Formula & Symmetry & Case & experiment & Functional & Remark & Result \\
\hline
CaPd3B & P4mm & - & - & PET-OMat-S (machine-learned potential) & - & lowest optical phonon at the zone centre (negative if imaginary) 104.7 cm⁻¹ \\
Mg$_2$YZn$_3$ & P4/mmm & - & - & HSE12s & - & lowest optical phonon at the zone centre (negative if imaginary) 88.99 cm⁻¹ \\
SiGe & R-3m & - & Si0.5Ge0.5 (diamond-type random alloy, Fd-3m): highest zone-centre phonon = 490 cm⁻¹ (film, 300 K, Raman scattering) & LDA & without LO-TO splitting & top optical phonon 494 cm-1 \\
Zn2SeS & P-4m2 & - & - & WC & - & volume 21.3 Å³/atom \\
HfNb$_2$Pt & P4$_2$/mmc & - & - & PBEsol & - & volume 17.6 Å³/atom \\
La2Rh4ZnGe3 & P-4m2 & - & - & PBEsol & - & volume 18.1 Å³/atom \\
ordered SnS$_{0.25}$Se$_{0.25}$Te$_{0.5}$ & Pm & - & - & HLE17 & - & mean electron mass 0.36 m_e \\
LiSc$_2$BiO$_6$ & R3 & - & - & MACE-MPA-0+D3(BJ) (machine-learned potential) & - & bulk modulus 115 GPa \\
Co$_4$NiPtGa$_6$ & I4/mmm & pressurized to 10 GPa & - & PET-OMat-S (machine-learned potential) & - & lowest optical phonon at the zone centre (negative if imaginary) 69.28 cm⁻¹ \\
NbS$_2$H & R3m & - & - & rev-vdW-DF2 & - & calculated band gap 1.57 eV \\
VRuIr$_6$ & P4/mmm & - & - & HSE06 & - & calculated band gap 0.00 eV \\
Mo$_4$WRu$_3$ & I4/mmm & in the Ta$_4$WRu$_3$ lattice & - & HSEsol & - & density of states within about 0.2 eV of the Fermi level 0.933 states/eV per atom \\